Calculated properties

Crystal; Symmetry; Case; Functional; Remark; Result; experiment
MoV3O8; Cm; at 3 GPa; r2SCAN; -; electronic DOS in a window of about ±0.4 eV centered on the Fermi energy 0.365 states/eV per atom; -
C6Ta5Zr; P-3m1, no. 164; (0001) biaxial strain, ε∥ = -3%, ε⊥ = 0; r2SCAN; -; "electronic DOS in a window of about ±0.4 eV centered on the Fermi energy 0.271 states/eV per atom; strain-induced change in total energy 52.73 meV atom⁻¹; average in-plane normal stress (+ tensile, − compressive) -26.20 GPa"; -
B2Fe5P; I4/mcm, no. 140; -; PBEsol; -; "electronic DOS in a window of about ±0.4 eV centered on the Fermi energy 0.938 states/eV per atom; spin polarization near the Fermi level -40.26 %; largest atomic spin magnetic moment 1.755 μB"; ordered moment 1.73 μB (tetragonal, for Fe, magnetization)
Hf2IrSi8Ti5; Pm, no. 6; (010) plane strained biaxially by +3.6%; r²SCAN+SOC; -; electronic DOS in a window of about ±0.4 eV centered on the Fermi energy 0.481 states/eV per atom; -
AuCu3Sn4; C2, no. 5; (001) plane strained biaxially by -0.5%; r²SCAN+rVV10; -; electronic DOS in a window of about ±0.4 eV centered on the Fermi energy 0.314 states/eV per atom; -
Fe6Ga4Li; R-3m, no. 166; (0001) plane strained biaxially by -3%; PBE; -; "electronic DOS in a window of about ±0.4 eV centered on the Fermi energy 0.519 states/eV per atom; spin polarization near the Fermi level -31.28 %; largest atomic spin magnetic moment 2.043 μB"; -
rhombohedral antimony; -; input structure in space group R-3m; LDA; doubtful; electronic DOS in a window of about ±0.4 eV centered on the Fermi energy 0.170 states/eV per atom; -
TaSSe; P3m1; -; PBE+D3(BJ); doubtful; electronic DOS in a window of about ±0.4 eV centered on the Fermi energy 0.628 states/eV per atom; -
Ta4Ti2C3N3; P-62m; -; PBEsol; -; electronic DOS in a window of about ±0.4 eV centered on the Fermi energy 0.687 states/eV per atom; -
Hf8N5; P-4m2; -; rSCAN; -; electronic DOS in a window of about ±0.4 eV centered on the Fermi energy 0.417 states/eV per atom; -
N6Nb4TiZr; C2, no. 5; pressure: 9 GPa; WC; -; electronic DOS in a window of about ±0.4 eV centered on the Fermi energy 0.370 states/eV per atom; -
Al3As2InN2; P3m1, no. 156; P3m1-ordered, unlike-pair fraction 22%; r2SCAN; -; electronic DOS in a window of about ±0.4 eV centered on the Fermi energy 0.072 states/eV per atom; -
CHfN2Zr2; C2, no. 5; -; PBE; -; electronic DOS in a window of about ±0.4 eV centered on the Fermi energy 0.277 states/eV per atom; -
chromium nitride; I4/mmm, no. 139; -; PBEsol; -; "electronic DOS in a window of about ±0.4 eV centered on the Fermi energy 0.625 states/eV per atom; largest atomic spin magnetic moment 2.006 μB"; CrN (phase not stated): ordered moment 2.36 μB (for Cr, 4.2 K, low-temperature distorted phase, neutron diffraction)
AuCuSn2; Imm2, no. 44; (010) plane strained biaxially by -1%; rev-vdW-DF2; -; electronic DOS in a window of about ±0.4 eV centered on the Fermi energy 0.340 states/eV per atom; -
CoCuO8Rh4; F-43m, no. 216; -; PBEsol; doubtful; "electronic DOS in a window of about ±0.4 eV centered on the Fermi energy 0.436 states/eV per atom; spin polarization near the Fermi level -26.25 %"; -
V2AgO4; I41/amd; no spin; PBE; doubtful; electronic DOS in a window of about ±0.4 eV centered on the Fermi energy 1.024 states/eV per atom; -
W3MoGe3Si5; Cm; +1.6% uniaxial strain along [001], other dimensions held; PBE; -; "electronic DOS in a window of about ±0.4 eV centered on the Fermi energy 0.185 states/eV per atom; strain-induced change in total energy 4.526 meV atom⁻¹; uniaxial normal stress (compression negative) 6.307 GPa"; -
Cu6S5Se; P3m1, no. 156; pressure: 1.5 GPa; r2SCAN; -; electronic DOS in a window of about ±0.4 eV centered on the Fermi energy 0.299 states/eV per atom; -
HfNb2O8Zr; Pmm2, no. 25; -; PBE+D3(BJ); doubtful; electronic DOS in a window of about ±0.4 eV centered on the Fermi energy 0.517 states/eV per atom; -
orthorhombic dinickel germanide; -; -; PBEsol; -; electronic DOS in a window of about ±0.4 eV centered on the Fermi energy 0.497 states/eV per atom; -
AuF2; -; sheet; PBEsol; doubtful: it relaxed to a cell whose proportions differ from the given one's by over 8%; electronic DOS in a window of about ±0.4 eV centered on the Fermi energy 0.454 states/eV per atom; -
W2SO9; P4/mmm; -; LDA; doubtful: the average over energy may be far from the value at the Fermi level itself, and can even change the other way; electronic DOS in a window of about ±0.4 eV centered on the Fermi energy 0.317 states/eV per atom; -
TaNbCN; R3m; -; LDA; -; electronic DOS in a window of about ±0.4 eV centered on the Fermi energy 0.307 states/eV per atom; -